With r2SCAN0, we obtain for chalcopyrite CuAlS2 in I-42d a K_0 of 85 GPa. In the lab, it shows a bulk modulus of 94 GPa (chalcopyrite).

With GGA-PBE, we obtain for pyrite-type PtSb2 in Pa-3, #205 a K_0 of 105 GPa.

With r²SCAN, we obtain for hcp Tb in P63/mmc a K_0 of 40 GPa. Measurements on Tb (P63/mmc) find a bulk modulus of 39.9 GPa.

Calculations on B1 RbF with vdW-DF3-opt2 yield a K_0 of 31 GPa. Experimentally, RbF (Fm-3m) has a bulk modulus of 26.2 GPa.

Calculations on A15 V3Si with GGA-PBE yield a K_0 of 196 GPa. As measured, it has a bulk modulus of 171 GPa (300 K).

Calculations on Ti2GeC MAX phase in P63/mmc with r2SCANh yield a K_0 of 172 GPa. As measured, it has a bulk modulus of 211 GPa (298 K, compression).

Calculations on rock-salt EuSe with RPBE yield a K_0 of 37 GPa. Experiment gives it a bulk modulus of 52 GPa (cubic).

Calculations on rock-salt KCl with LAK yield a K_0 of 24 GPa. Experimentally, it has a bulk modulus of 17.4 GPa (NaCl structure, 298 K, adiabatic).

Calculations on rock-salt MgO with RPBE yield a K_0 of 139 GPa. In experiments on it, the bulk modulus is 160 GPa (periclase, single crystal, 298 K, adiabatic).

With HSE06+D3, we obtain for rhombohedral LiNbO3 in R3c, #161 a K_0 of 130 GPa. As measured, LiNbO3 (R3c) has a bulk modulus of 112 GPa.

Calculations on ZnCr2O4 in Fd-3m with PET-OMat, Reuss's bound at 300 K, on a structure that the potential relaxed and DFT didn't yield a K_0 of 163 GPa. Experiment gives it a bulk modulus of 183.1 GPa (spinel).

With r2SCAN+D3, Reuss's bound, as under hydrostatic pressure, we obtain for orthorhombic CsPbBr3 a K_0 of 18 GPa. In experiments on it, the bulk modulus is 15.5 GPa.

With revPBE+D3, we obtain for calcite-type ZnCO3 a K_0 of 124 GPa. In experiments on ZnCO3 (R-3c), the bulk modulus is 124 GPa.

Calculations on α-Bi with optB88-vdW yield a K_0 of 33 GPa. Experiment gives it a bulk modulus of 31.3 GPa (cast).

With optB88-vdW, we obtain for V2AlC MAX phase in P63/mmc a K_0 of 172 GPa. Experimentally, it has a bulk modulus of 201 GPa (MAX phase).

With RPBE, we obtain for rutile MgF2 in P42/mnm a K_0 of 81 GPa. In the lab, it shows a bulk modulus of 100.93 GPa (rutile, polycrystal, 298 K, adiabatic, ultrasonic pulse).

Calculations on bcc Fe in Im-3m with AM05 yield a K_0 of 225 GPa. Measurements on it find a bulk modulus of 168 GPa (α, 300 K).

With vdW-DF3-opt2, we obtain for vaesite (NiS2) a K_0 of 107 GPa. Experimentally, it has a bulk modulus of 109 GPa (vaesite, isothermal, linear P-V fit to 4 GPa, static compression).

Calculations on Cr2GaC in P63/mmc, #194 with vdW-DF3-opt2 yield a K_0 of 180 GPa. Measurements on Cr2GaC (P63/mmc) find a bulk modulus of 188 GPa (powder, synchrotron XRD in a diamond anvil cell to 50 GPa).

Calculations on B2 MgAg with vdW-DF3-opt2 yield a K_0 of 69 GPa. In experiments on it, the bulk modulus is 68.6 GPa (beta', single crystal, 77 K, from single-crystal elastic constants).

With optB86b-vdW, we obtain for geikielite (MgTiO3) in R-3 a K_0 of 169 GPa. In experiments on MgTiO3 (R-3), the bulk modulus is 161 GPa (single crystal, high-pressure single-crystal X-ray diffraction).

With PBE+U, Reuss's bound, as under hydrostatic pressure, we obtain for Bi2MnTe4 in R-3m, #166 a K_0 of 9 GPa.

Calculations on stibnite Sb2S3 in Pnma with vdW-DF-cx, Reuss's bound, as under hydrostatic pressure yield a K_0 of 31 GPa. In experiments on it, the bulk modulus is 26.9 GPa (pressure-volume equation of state).

With optB88-vdW, we obtain for NaMnF3 in Pnma, #62 a K_0 of 66 GPa.